intermetallic MnCoPdNi in Pmm2 (-3% biaxial strain in the (001) plane) was studied in DFT-PBE, where its V/N equals 12 Å³ per atom.

Within DFT (LDA), CuGe2SnO5 in P3m1 (+0.5% biaxial strain in the (0001) plane) is found to have a net spin moment of 0.0 μB/atom.

Within PET-OMAD-S (machine-learned potential), Pb5SnS4Se2 in C2/m (-1.5% uniaxial strain along [010]) is found to have an E(ε) − E(0) of 0.724 meV per atom and a σ (uniaxial, tension positive) of -0.593 GPa.

InAl2N3 in P3m1 was studied in DFT-PBE, where its single-crystal elastic constant C33 equals 365.7 GPa, its single-crystal elastic constant C44 equals 69.07 GPa, its Poisson's ratio (Hill) equals 0.277, its theoretical Vickers hardness (Hv, empirical model) equals 12.86 GPa, its polycrystalline longitudinal elastic wave velocity vl equals 7.647 km s⁻¹ and its polycrystalline transverse sound velocity equals 4.246 km s⁻¹.

Within DFT-PBE, intermetallic SmLaCrGa₆ in F-43m is found to have a net spin moment of 0.8 μB/atom.

Within MACE-MPA-0 (machine-learned potential), the indium gallium aluminum oxide InGaAl₂O₆ in Cm (remark: without LO-TO splitting) is found to have a highest-frequency Γ mode without LO–TO splitting of 718 cm^-1.

Pb₄S₃Se in R-3m (-4.5% biaxial strain in the (0001) plane) was studied in DFT-PBE (remark: doubtful: it includes the strain energy of another functional's geometry), where its E(ε) − E(0) equals 48.84 meV per atom.

CdZn2Te3 in P3m1 was studied in DFT (LDA), where its crystallographic density Dx equals 5.968 g cm⁻³, its mean nearest-neighbour distance equals 2.628 Å, its lattice parameter a equals 4.336 Å, its c-axis length equals 10.70 Å and its average distance from the Te site to its 4 nearest neighbors equals 2.664 Å.

yttrium scandate (YScO₃) in R-3c was studied in DFT-PBE, where its ΔEf equals -3.5 eV atom⁻¹.

Au₆AsPO₈ in P23 was studied in DFT-r2SCAN, where its V/N equals 14 Å³ per atom.

the manganese niobium arsenide MnNbAs₂ in P-3m1 was studied in DFT-PBEsol, where its electronic density of states near the Fermi level (within about 0.2 eV) equals 0.601 states/eV per atom, its mean Fermi velocity ⟨vF⟩ equals 3.017 10⁵ m/s, its degree of spin polarisation around EF equals -19.81 % and its largest atomic spin magnetic moment equals 2.195 Bohr magnetons.

Within DFT-PBE, Zn₄SSe₂Te in I-4 (+2.25% uniaxial strain along [100], other dimensions held) is found to have a mean nearest-neighbour distance of 2.467 Å, a shortest bond length from Te to its first coordination sphere of 2.643 Å and a longest Te–neighbour distance in the first coordination sphere of 2.644 Å.

HfMoSe₃Te in P3m1 (+2% biaxial strain in the (0001) plane) was studied in DFT (LDA), where its electronic density of states near the Fermi level (within about 0.2 eV) equals 0.345 states/eV per atom.

HZO (HfZrO₄) in R-3m (on the lattice of HfTiO4) was studied in vdW-DF, where its hole effective mass mh* harmonically averaged over directions equals 0.714 m0.

the barium strontium manganese oxide BaSrMn₂O₆ in P-6m2 was studied in DFT-PBEsol, where its ΔEf equals -2.3 eV atom⁻¹.

Within DFT-PBEsol, CuPt-ordered Ga₂AsSb in R3m (+1.5% uniaxial strain along [0001]) is found to have a V/N of 26 Å³ per atom.

CsRbPdBr₅Cl in Imm2 was studied in HSE06@PBE, where its calculated lowest direct band-gap energy E_dir equals 1.621 eV.

Within rigid-ion Morse (force field), the barium titanium tin oxide Ba₂TiSnO₆ in Pmm2 (+1.5% biaxial strain in the (001) plane, other dimensions held) (remark: doubtful) is found to have an E(ε) − E(0) of 6.502 meV per atom and a half-trace of the in-plane stress tensor (compression negative) of 4.957 GPa.

Within PET-OMat-S (machine-learned potential), the hafnium molybdenum nitride HfMo₂N₃ in P-6m2 (-1.5% biaxial strain in the (10-10) plane) is found to have a V/N of 11 Å³ per atom.

TiNbAlC in P-3m1 (-0.75% biaxial strain in the (0001) plane) was studied in PET-MAD-S 1.6 (machine-learned potential), where its E(ε) − E(0) equals 1.628 meV per atom and its half-trace of the in-plane stress tensor (compression negative) equals -2.494 GPa.

rutile tin dioxide in P4₂/mnm was studied in MACE-MPA-0+D3(BJ) (machine-learned potential), where its GH equals 85.54 GPa, its Hill Young's modulus EH equals 222.1 GPa, its single-crystal elastic constant C11 equals 228.0 GPa, its single-crystal elastic constant C12 equals 152.6 GPa, its single-crystal elastic constant C13 equals 137.5 GPa and its single-crystal elastic constant C33 equals 365.3 GPa. Measurements on it find a shear modulus of 101.8 GPa (single crystal, average of measured elastic constants), a Young's modulus of 236 GPa (298 K), a C11 of 262 GPa (single crystal, ultrasonic pulse superposition), a C12 of 177.2 GPa (single crystal), a C13 of 155.5 GPa (single crystal) and a C33 of 449.6 GPa (single crystal).

the molybdenum iron aluminum germanide Mo₃Fe₃AlGe in Pm was studied in SCAN, where its net spin moment equals 0.9 μB/atom.

Pb₅S₄Te in I4/m was studied in DFT-PBEsol, where its lattice parameter a equals 9.483 Å, its c-axis length equals 6.040 Å, its crystallographic density Dx equals 7.899 g cm⁻³ and its mean nearest-neighbour distance equals 2.909 Å.

Within AM05, bcc lithium metal is found to have a V/N of 21 Å³ per atom. Experiment gives it a volume of 21.61 Å³/atom (293 K, diffraction).